First-principles data

Calculations on a Ru_{Zn} center in chalcopyrite-type P2SiZn (substituted fraction x = 1/8) with DFT (PBEsol) yield a calculated widest gap near the Fermi level of 0.284 eV and a calculated gap between filled and empty levels of 0.000 eV. When P2SiZn (chalcopyrite, I-42d) is measured, the band gap is 2.1 eV (earlier experiments on single crystals).
Calculations on a (010) slab of GeNiP3 (Cc) (21.1 Å thick layer) with DFT (PBEsol) yield a work function of 4.53 eV.
With WC, we obtain for a (10-10) slab of intermetallic CaMgAl (P-62m) (20.3 Å thick layer) (remark: doubtful) a density of states within about 0.2 eV of the Fermi level of 0.620 states/eV per atom.
Calculations on a Ni_{Fe} center in iron aluminum silicide FeAl3Si2 (Pbcn) (substituted fraction x = 1/4) with r2SCAN meta-GGA yield a lattice constant a of 6.008 Å, a lattice constant b of 6.005 Å, a lattice constant c of 9.505 Å, a mean distance from the doped site to its 10 nearest neighbours of 2.510 Å and a change in volume per atom of 0.493 %.
Calculations on BLaNRh (P4/nmm) with r2SCAN meta-GGA yield a lattice constant a of 3.879 Å, a lattice constant c of 7.476 Å, a density of 7.873 g/cm³, a mean distance to the nearest neighbour of 1.911 Å and a shortest distance between two atoms of 1.462 Å.
With HLE16, we obtain for a (100) slab of potassium tin bromide KSnBr3 (Cmcm) (8.6 Å thick layer) an ionization energy of 6.47 eV.
Calculations on a Ge_{Pt} center in intermetallic Pt2Sn3 (P6_3/mmc) (dopant: Ge, 25%) with r2SCAN meta-GGA yield a lattice constant a of 4.513 Å, a lattice constant c of 12.89 Å, a mean distance from the doped site to its 8 nearest neighbours of 2.934 Å and a change in volume per atom of 5.262 %.
Calculations on Zr substituting for Sc in Sc2PBi (R-3m) (1 in 14) with optB88-vdW yield a density of states within about 0.4 eV of the Fermi level of 0.414 states/eV per atom.
Calculations on a neutral Va_{Hf} center in Hf6N2O (P-31m) (27-atom supercell, referenced to the pure elements) with SevenNet-l3i5 (machine-learned potential) yield a formation energy of 1.62 eV.
Calculations on ordered Hf0.5Ti0.5S2 (P2_1) with SevenNet-l3i5 (machine-learned potential) yield a bulk modulus of 65 GPa.
With r²SCAN+rVV10, we obtain for MoS2Te2Ti (P-6m2) a density of states within about 0.4 eV of the Fermi level of 0.595 states/eV per atom, a spin polarisation near the Fermi level of 12.58 % and a largest spin moment on one atom of 0.168 μB.
With OFR2, we obtain for a Cl_{P} center in nickel phosphide Ni3P (P1) (substituted fraction x = 1/8) a density of states within about 0.4 eV of the Fermi level of 0.729 states/eV per atom.
With HSE06 hybrid DFT, we obtain for gamma-O3W (remark: doubtful) a formation energy of -2.12 eV/atom. In experiments on it, the formation enthalpy is -2.122 eV/atom (298 K).
With r2SCAN meta-GGA, we obtain for the magnesium molybdenum tungsten nitride Mg4Mo3WN8 (Imm2) a density of 7.312 g/cm³, a mean distance to the nearest neighbour of 2.125 Å, a lattice constant a of 2.912 Å, a lattice constant b of 21.06 Å, a lattice constant c of 5.044 Å and a mean distance from Mo to its 6 nearest neighbours of 2.124 Å.
With optB86b-vdW, we obtain for a 2D slab of titanium telluride TiTe5 (Cmcm) (thickness 1 layer) (remark: doubtful) a work function of 4.54 eV.
Calculations on a 2D slab of SSi with DFT-LDA yield an ionization energy of 4.93 eV.
With DFT (PBEsol), we obtain for a neutral Cu interstitial in Cs2Rb2OBr2 (I4/mmm) (35-atom cell) a calculated widest gap near the Fermi level of 1.052 eV and a calculated gap between filled and empty levels of 0.000 eV.
With MACE-MPA-0 (machine-learned potential), we obtain for a Se_{S} center in magnesium mercury zinc sulfide MgHgZn2S4 (I-42m) (substituted fraction x = 1/16) a substitution energy of 0.20 eV.
Calculations on a neutral Ni vacancy in NiAl7 (Fm-3m) (64-atom cell, Al-rich) with HSE06 hybrid DFT (remark: doubtful: it includes the strain energy of another functional's geometry) yield a formation energy of 0.60 eV.
With HSEsol, we obtain for an Ag_{Ni} center in AsBiNiO5 (P-1) (substituted fraction x = 1/4) a calculated widest gap near the Fermi level of 2.186 eV, a calculated gap between filled and empty levels of 2.186 eV, a net spin moment of the cell of 7 μB and a largest spin moment on one atom of 1.751 μB.
With r2SCAN meta-GGA, we obtain for a P_{Si} center (site 1 of 7) in ordered Sn0.25Ge0.3125Si0.4375 (Cm) (substituted fraction x = 1/14) a density of states within about 0.4 eV of the Fermi level of 0.163 states/eV per atom.
Calculations on a neutral Al_{Mg} center in intermetallic MgNi2Al (Fm-3m) (32-atom supercell, referenced to the pure elements) with HSE06 hybrid DFT (remark: doubtful: it includes the strain energy of another functional's geometry) yield a formation energy of -1.24 eV.
With HISS, we obtain for a neutral Pt vacancy in a sheet of MnPt3O8 (36-atom cell) (remark: not the ground state; doubtful) a largest spin moment on one atom of 2.951 μB.
With HSE06 hybrid DFT, we obtain for Cl substituting for Br in Fr2LaAgBr6 (Fm-3m) (1 in 18) a calculated widest gap near the Fermi level of 4.551 eV and a calculated gap between filled and empty levels of 4.551 eV.
With r2SCAN meta-GGA, we obtain for the strontium magnesium germanide SrMgGe3 (Cmcm) a lattice constant a of 4.332 Å, a lattice constant b of 27.16 Å, a lattice constant c of 3.997 Å, a density of 4.658 g/cm³, a mean distance to the nearest neighbour of 2.709 Å and a shortest distance between two atoms of 2.453 Å.
Calculations on a (10-10) slab of intermetallic CoPt2 (P-62m) (18.9 Å thick layer) with HSE06 hybrid DFT (remark: doubtful: it includes the strain energy of another functional's geometry) yield a surface energy of 0.95 J/m2.
With r²SCAN+SOC, we obtain for Mo substituting for Ti (14-fold site) in Ti3MnRh2 (P4/mmm) (1 in 12) a density of states within about 0.4 eV of the Fermi level of 0.807 states/eV per atom.
Calculations on AlPSe3 (C2/m) with MN12-SX yield a calculated widest gap near the Fermi level of 1.751 eV and a calculated gap between filled and empty levels of 1.751 eV.
Calculations on the barium copper phosphide BaCu2P2 (Cmme) with vdW-DF2 yield a density of states within about 0.4 eV of the Fermi level of 0.370 states/eV per atom.
With r2SCAN meta-GGA, we obtain for MgCd3Se3Te (P3m1) a formation energy of -0.86 eV/atom.
Calculations on a (11-20) slab of cadmium mercury zinc sulfide CdHg2Zn2S5 (R3m) (6.0 Å thick layer) with r2SCAN meta-GGA yield an ionization energy of 6.13 eV.
Calculations on a (001) slab of indium telluride In2Te (C2/m) (6.2 Å thick layer) with r2SCAN meta-GGA yield a work function of 3.67 eV.